[DFT-r2SCAN] HfZrC2 (space group P4/mmm), (110) surface plane, slab thickness = 9.4 Å: DOS within ~0.2 eV of E_F = 0.121 states/eV per atom
[DFT-PBE] Pd3Li (space group Pm-3m), In-on-Li substitution, 1-in-8 replacement: a = 3.908 Å, avg. dopant–NN distance (12 neighbors) = 2.805 Å, relative change in volume per atom = 1.763 %
[CHGNet 0.3.0 (machine-learned potential)] β-Ga2O3 (space group C2/m), (100) surface, 6.0 Å film: surface energy γ = 0.2 J/m²
[DFT-PBEsol] AgCuSnSe3 (space group Cm), (010) surface plane, slab thickness = 6.2 Å: electron affinity = 4.9 eV
[DFT (LDA)] InGa2As3 (space group Imm2), (010) surface, 12.2 Å film: ionisation energy = 5.1 eV
[PBEsol+D3+SOC] Ga2PAs (space group C2/m), (110) surface, 7.6 Å film: computed electronic band gap = 0.0 eV [measured: bulk Ga2PAs (alloy, F-43m): band gap = 2.0 eV (300 K)]
[EAM (force field)] Zr3Al (space group Pm-3m), (111) surface plane, slab thickness = 5.0 Å: surface energy γ = 1.2 J/m²
[PW91] Co2HfSi2 (space group I4/mmm), (100) surface plane, slab thickness = 5.5 Å: DOS within ~0.2 eV of E_F = 1.018 states/eV per atom
[DFT-PBEsol] Ag4AlGa3Se4Te4 (space group C2): cell volume per atom = 27 Å3/atom
[PET-OMat-S (machine-learned potential)] D022 Ni3Nb, (100) surface plane, slab thickness = 7.3 Å: surface energy γ = 2.5 J/m²
[DFT-HSE06] HfSn2S5Se (space group P3m1), Sb-on-S substitution (site 1 of 5), 5% Sb substitution (remark: doubtful): total magnetization of the cell = 0.000 μB, largest atomic spin magnetic moment = 0.000 μB
[DFT-PBEsol] LaIrIn5 (space group P4/mmm), Ag-on-Ir substitution, 1-in-4 replacement: energy of substitution = 0.9 eV
[DFT-PBEsol] InAs, neutral In-on-As antisite defect, supercell of 32 atoms, under arsenic-rich conditions (remark: doubtful: it includes the strain energy of another functional's geometry): defect formation energy = 2.5 eV
[HSE06@PBE] Ge2PBr, I substituting for Br in a sheet, 1 in 8: computed largest eigenvalue gap in the neighborhood of the Fermi level = 1.563 eV, computed E_gap (HOMO-LUMO) = 1.563 eV
[rev-vdW-DF2] PtPdSi2 (space group Pmc21), (010) surface plane, slab thickness = 6.1 Å (remark: doubtful: it includes the strain energy of another functional's geometry): surface energy γ = 2.2 J/m²
[DFT-PBEsol] tetragonal WSi2, neutral Si vacancy, (001)-oriented, in-plane biaxial strain of -0.5%, supercell size 27 atoms: DOS within ~0.4 eV of E_F = 0.327 states/eV per atom
[optB88-vdW] Ta2SiC (space group P4/mmm) (remark: doubtful: it includes the strain energy of another functional's geometry): ΔE_mix vs. Fm-3m TaC and Fm-3m TaSi = 460.5 meV/atom
[DFT-PBE] Cd4Se3S (space group P-43m): formation energy per atom = -0.6 eV atom⁻¹
[vdW-DF-cx] In2GaP2Bi (space group P3m1), Si substituting for Bi, 1 in 4 (remark: doubtful: it includes the strain energy of another functional's geometry): energy of substitution = -0.1 eV
[PBE+D3(BJ)] CdSnS3 (space group R3m), nanosheet, 2-layer: nearest-neighbor distance averaged over all atoms = 2.559 Å, vertical distance between the top and bottom atoms = 14.72 Å, average spacing between neighboring layers = 8.559 Å
[DFT (LDA)] 2H ε-GaSe, nanosheet, 1-layer: ionisation energy = 6.1 eV [measured: GaSe (P-6m2): ionisation energy = 5.4 eV (ultraviolet photoemission in ultrahigh vacuum)]
[DFT-PBE] B1 ScN, (001) surface plane, slab thickness = 9.0 Å: ionisation energy = 3.5 eV
[DFT-PBE] MgZnO2 (space group P3m1), (11-20) surface, 9.9 Å film: nearest-neighbor distance averaged over all atoms = 1.949 Å, separation of the film's two opposite outermost atomic planes = 8.318 Å, shortest nearest-neighbor distance = 1.888 Å
[DFT-PBEsol] Ta7W (space group Im-3m), neutral W vacancy, supercell of 32 atoms: DOS within ~0.4 eV of E_F = 1.185 states/eV per atom
[DFT-PBEsol] Sc2S3 (space group C2/m): a = 6.317 Å, lattice constant b = 10.93 Å, c-axis lattice parameter = 6.291 Å, D_calc = 3.018 g/cm3, nearest-neighbor distance averaged over all atoms = 2.541 Å, interaxial angle β in the conventional cell = 109.5 deg [measured: Sc2S3 (Fddd): density = 2.897 g/cm³ (directly measured density)]
[DFT-PBE] SrAg2 (space group Imma): DOS within ~0.4 eV of E_F = 0.388 states/eV per atom
[DFT (LDA)] ε-Ag3Sn (space group Pmmn), (100) surface, 4.8 Å film: DOS within ~0.2 eV of E_F = 0.470 states/eV per atom
[PW91] Sc2GaN3 (space group I4/mmm), (001) surface plane, slab thickness = 19.7 Å (remark: doubtful: it includes the strain energy of another functional's geometry): surface energy γ = 0.9 J/m²
[DFT-HSE06] zinc-blende HgSe (space group F-43m), (110) surface, 8.7 Å film: computed smallest valence-to-conduction band gap at the same k-point = 1.311 eV [measured: bulk HgSe (F-43m): band gap = 0.0 eV (zero-gap material)]
[optB88-vdW] Pd6GeSi2 (space group P-62m), (10-10) surface plane, slab thickness = 17.0 Å (remark: doubtful: it includes the strain energy of another functional's geometry): surface energy γ = 1.6 J/m²
[DFT (LDA)] Sn3ZnO4 (space group Pmm2), sheet, 2 layers: effective mass of electrons = 0.77 m_0
[DFT-PBE] TaC, slab model of the (001) surface, approx. thickness 11 Å, Hf instead of the outermost Ta: DOS within ~0.2 eV of E_F = 0.313 states/eV per atom